Computed values

Crystal & Space group & Functional & Remark & Calculated band gap [eV] & measured \\
\hline
Ba$_{2}$LuO$_{3}$Cl & P4/nmm, tetragonal & HSE06 hybrid DFT & - & 4.9 & - \\
Er$_{5}$Rh$_{2}$Zn$_{2}$ & I4/mmm, tetragonal & r2SCAN meta-GGA & 4f levels left out & 0.0 & - \\
Y$_{5}$Fe$_{2}$O$_{12}$ & C2/m, monoclinic & r²SCAN+U & - & 0.0 & - \\
(C$_{2}$H$_{10}$N$_{2}$)(Br$_{2}$)Br$_{2}$ & C2/c, monoclinic & HSE06+D3 & - & 3.6 & - \\
rock-salt BaS & Fm-3m & HSE06 hybrid DFT & - & 3.1 & band gap = 3.81 eV (NaCl structure, 2 K, indirect, X-Gamma) \\
CsSnBrCl2 & P4/mmm & HSEsol & - & 0.7 & CsSnBrCl2 (alloy, Pm-3m): band gap = 2.42 eV (diffuse reflectance) \\
CuGaI$_{4}$ & I$\bar{4}$, tetragonal & HSE06 hybrid DFT & - & 2.9 & - \\
Rb2KGaF6 & R3 & HSE06 hybrid DFT & - & 8.2 & - \\